Computed values

| crystal | symmetry | case | functional | remark | result | experiment |
|---|---|---|---|---|---|---|
| SnSc$_3$N$_2$ | No. 194 | - | r2SCAN meta-GGA | - | lattice constant a 3.257 Å; lattice constant c 19.58 Å; density 5.197 g/cm³; mean distance to the nearest neighbour 2.357 Å | - |
| Mg5PrY2 | I4/mmm | at 4.5 GPa | DFT (PBEsol) | - | lattice constant a 5.090 Å; lattice constant c 14.46 Å; density 3.903 g/cm³; mean distance to the nearest neighbour 3.077 Å; shortest distance from Pr to its first shell of neighbours 3.088 Å; longest distance from Pr to its first shell of neighbours 3.088 Å | - |
| V$_3$Mg$_2$O$_8$ | No. 12 | ε$_{biax}$ = +1.5% in the (001) plane | HSE06 hybrid DFT | - | lattice constant a 10.71 Å; lattice constant b 5.791 Å; lattice constant c 4.747 Å; density 4.046 g/cm³; mean distance to the nearest neighbour 1.868 Å; shortest distance from V to its first shell of neighbours 1.807 Å | - |
| Fe$_5$Pt$_6$Co | No. 65 | at 2.5 GPa | DFT (PBEsol) | - | lattice constant a 3.779 Å; lattice constant b 11.34 Å; lattice constant c 7.392 Å; density 15.81 g/cm³; mean distance to the nearest neighbour 2.629 Å; shortest distance from Co to its first shell of neighbours 2.631 Å | - |
| AlTi$_2$N MAX phase | - | ε$_{biax}$ = -0.75% in the (11$\bar{2}$0) plane | r2SCAN meta-GGA | - | lattice constant a 2.967 Å; lattice constant c 13.51 Å; density 4.383 g/cm³; mean distance to the nearest neighbour 2.252 Å; shortest distance from Al to its first shell of neighbours 2.800 Å; longest distance from Al to its first shell of neighbours 2.992 Å | unstrained AlTi2N (MAX phase, P63/mmc): a = 2.98, c = 13.61 Å; unstrained AlTi2N (hexagonal H phase, P63/mmc): density 4.31 g/cm³ (298 K, calculated from lattice parameters) |
| carbon dioxide (CO$_2$) | No. 64 | - | r2SCAN+rVV10 | doubtful | lattice constant a 5.284 Å; lattice constant b 4.757 Å; lattice constant c 6.433 Å | - |
| GaHgIr$_2$ | No. 225 | - | r2SCAN meta-GGA | - | lattice constant a 6.303 Å; density 17.37 g/cm³; mean distance to the nearest neighbour 2.729 Å | - |
| ScTiMn4 | F-43m | spins parallel | DFT (PBEsol) | - | lattice constant a 6.746 Å; density 6.762 g/cm³; mean distance to the nearest neighbour 2.518 Å | - |
| As8Te3 | R-3m | at 0.5 GPa | r2SCAN+D3(BJ) | - | lattice constant a 3.879 Å; lattice constant c 60.29 Å; density 6.227 g/cm³; mean distance to the nearest neighbour 2.673 Å; shortest distance from As to its first shell of neighbours 2.556 Å; longest distance from As to its first shell of neighbours 2.940 Å | - |
| MgRh4Al3 | Cmmm | +1.5% biaxial strain in the (001) plane | r2SCAN meta-GGA | - | lattice constant a 6.096 Å; lattice constant b 12.19 Å; lattice constant c 2.961 Å; density 7.801 g/cm³; mean distance to the nearest neighbour 2.594 Å; shortest distance from Rh to its first shell of neighbours 2.578 Å | - |
| MoSr$_3$O$_6$ | No. 14 | at 2 GPa | r2SCAN meta-GGA | - | lattice constant a 5.791 Å; lattice constant b 6.049 Å; lattice constant c 10.12 Å; density 5.196 g/cm³; mean distance to the nearest neighbour 2.084 Å; shortest distance from O to its first shell of neighbours 1.920 Å | - |
| Li$_{14}$P$_2$N$_6$O$_3$ | No. 147 | ε$_{biax}$ = +1.2% in the (0001) plane | r2SCAN meta-GGA | - | lattice constant a 5.693 Å; lattice constant c 7.896 Å; density 2.182 g/cm³; mean distance to the nearest neighbour 1.861 Å; shortest distance from O to its first shell of neighbours 1.749 Å; longest distance from O to its first shell of neighbours 2.015 Å | unstrained Li14P2N6O3 (P-3): a = 5.688, c = 8.085 Å (powder X-ray diffraction) |
| hexagonal germanium oxide | - | under uniaxial strain of -0.75% in the [1$\bar{1}$00] direction | HSE06 hybrid DFT | - | lattice constant a 5.040 Å; lattice constant c 5.700 Å; density 4.140 g/cm³; mean distance to the nearest neighbour 1.735 Å; shortest distance from Ge to its first shell of neighbours 1.735 Å; longest distance from Ge to its first shell of neighbours 1.741 Å | unstrained GeO2 (hexagonal, P3121): density 4.25 g/cm³ (298 K); unstrained GeO2 (α-quartz type, P3121): a = 4.987, c = 5.652 Å (299 K) |
| CdPb$_2$SeTe$_2$ | No. 139 | - | r2SCAN meta-GGA | - | lattice constant a 4.552 Å; lattice constant c 18.39 Å; density 7.507 g/cm³; mean distance to the nearest neighbour 2.862 Å | - |
| Zr$_8$SiC$_3$ | No. 166 | at 12 GPa | r2SCAN meta-GGA | - | lattice constant a 6.554 Å; lattice constant c 16.67 Å; density 6.378 g/cm³; mean distance to the nearest neighbour 2.288 Å; shortest distance from Zr to its first shell of neighbours 2.264 Å; longest distance from Zr to its first shell of neighbours 2.473 Å | - |
| NiAs-type molybdenum mononitride | - | at 1.5 GPa | r2SCAN meta-GGA | - | lattice constant a 2.846 Å; lattice constant c 5.679 Å; density 9.165 g/cm³; mean distance to the nearest neighbour 2.172 Å; mean distance from the Mo site to its 6 nearest neighbours 2.172 Å | MoN (hexagonal) at ambient pressure: density 9.2 g/cm³ (298 K) |
| NiCu$_3$Ru$_2$W$_2$ | No. 69 | - | r2SCAN meta-GGA | - | lattice constant a 7.128 Å; lattice constant b 7.333 Å; lattice constant c 7.964 Å; density 13.07 g/cm³; mean distance to the nearest neighbour 2.557 Å | - |
| TiSOCl$_6$ | No. 2 | ε$_{biax}$ = -2% in the (001) plane | r2SCAN+D3(BJ) | - | lattice constant a 6.027 Å; lattice constant b 7.491 Å; lattice constant c 10.88 Å; density 2.396 g/cm³; mean distance to the nearest neighbour 2.033 Å; shortest distance from S to its first shell of neighbours 1.460 Å | TiSOCl6 (P-1): a = 6.179, b = 7.675, c = 10.714 Å (140 K, X-ray diffraction, on the paper's own axes) |
| BiGa$_2$Ir$_4$Nb$_4$Sb | No. 82 | - | HSE06 hybrid DFT | - | lattice constant a 6.113 Å; lattice constant c 12.21 Å; density 11.73 g/cm³; mean distance to the nearest neighbour 2.590 Å; shortest distance from Nb to its first shell of neighbours 2.548 Å; longest distance from Nb to its first shell of neighbours 3.128 Å | - |
| Sn3Cl2Br4 | P-3m1 | - | r2SCAN+rVV10 | - | lattice constant a 4.330 Å; lattice constant c 17.87 Å; density 4.273 g/cm³; mean distance to the nearest neighbour 2.938 Å | - |
| Co$_2$CrGe | No. 123 | ε$_{biax}$ = -0.8% in the (110) plane | DFT (PBEsol) | - | lattice constant a 3.932 Å; lattice constant c 2.947 Å; density 8.841 g/cm³; mean distance to the nearest neighbour 2.457 Å; shortest distance from Co to its first shell of neighbours 2.457 Å; longest distance from Co to its first shell of neighbours 2.947 Å | - |
| C$_{24}$H$_{18}$NPS | No. 2 | at 1 GPa | rVV10 | - | lattice constant a 9.427 Å; lattice constant b 9.399 Å; lattice constant c 10.71 Å; density 1.480 g/cm³; mean distance to the nearest neighbour 1.171 Å; shortest distance from N to its first shell of neighbours 1.419 Å | C24H18NPS (P-1): a = 9.731, b = 9.785, c = 11.128 Å (single crystal, 293 K, single-crystal X-ray diffraction, on the paper's own axes) |
| Al$_5$AgTi$_4$ | No. 123 | - | r2SCAN meta-GGA | - | lattice constant a 2.837 Å; lattice constant c 19.98 Å; density 4.484 g/cm³; mean distance to the nearest neighbour 2.818 Å; shortest distance from Ag to its first shell of neighbours 2.835 Å; longest distance from Ag to its first shell of neighbours 2.837 Å | - |
| C10H8Br2F2Sb2Pt | P-1 | - | rVV10 | - | lattice constant a 4.009 Å; lattice constant b 8.725 Å; lattice constant c 9.814 Å; density 3.728 g/cm³; mean distance to the nearest neighbour 1.373 Å | - |
| NiPt$_4$Co$_2$Fe | No. 10 | ε$_{biax}$ = -1% in the (100) plane | DFT (PBEsol) | - | lattice constant a 4.561 Å; lattice constant b 2.644 Å; lattice constant c 8.714 Å; density 16.31 g/cm³; mean distance to the nearest neighbour 2.611 Å; shortest distance from Ni to its first shell of neighbours 2.618 Å | - |
| AlNiCoSi$_2$ | No. 13 | - | r2SCAN meta-GGA | - | lattice constant a 4.560 Å; lattice constant b 7.886 Å; lattice constant c 6.818 Å; density 5.439 g/cm³; mean distance to the nearest neighbour 2.265 Å; β of the conventional cell 90.08 ° | - |
| ZrHfSc$_6$Mg$_4$ | No. 139 | ε$_{biax}$ = +1% in the (001) plane | r2SCAN meta-GGA | - | lattice constant a 4.658 Å; lattice constant c 26.19 Å; density 3.721 g/cm³; mean distance to the nearest neighbour 3.171 Å; shortest distance from Mg to its first shell of neighbours 3.180 Å; longest distance from Mg to its first shell of neighbours 3.294 Å | - |
| strontium hafnium oxide (SrHfO$_3$) | No. 63 | under uniaxial strain of +1% in the [100] direction | HSE06 hybrid DFT | - | lattice constant a 5.982 Å; lattice constant b 12.29 Å; lattice constant c 5.723 Å; density 4.959 g/cm³; mean distance to the nearest neighbour 2.036 Å; shortest distance from O to its first shell of neighbours 1.857 Å | unstrained SrHfO3 (perovskite): density 7.74 g/cm³ (from unit-cell volume) |
| PbAs | No. 12 | under uniaxial strain of -3% in the [001] direction | r2SCAN+rVV10 | - | lattice constant a 16.65 Å; lattice constant b 4.334 Å; lattice constant c 9.921 Å; density 7.926 g/cm³; mean distance to the nearest neighbour 2.611 Å; shortest distance from As to its first shell of neighbours 2.423 Å | - |
| Ca2Co2SiN | Immm | -1% biaxial strain in the (010) plane | r2SCAN meta-GGA | - | lattice constant a 3.694 Å; lattice constant b 6.047 Å; lattice constant c 8.712 Å; density 4.098 g/cm³; mean distance to the nearest neighbour 2.072 Å; shortest distance from Si to its first shell of neighbours 2.244 Å | - |
| Ag$_2$CaBaAs$_2$ | No. 164 | - | r2SCAN meta-GGA | - | lattice constant a 4.547 Å; lattice constant c 8.338 Å; density 6.038 g/cm³; mean distance to the nearest neighbour 2.857 Å | - |
| Al3GaSe6 | Cm | +1.5% biaxial strain in the (001) plane | HSE06 hybrid DFT | - | lattice constant a 13.38 Å; lattice constant b 7.191 Å; lattice constant c 7.105 Å; density 3.616 g/cm³; mean distance to the nearest neighbour 2.377 Å; shortest distance from Se to its first shell of neighbours 2.344 Å | - |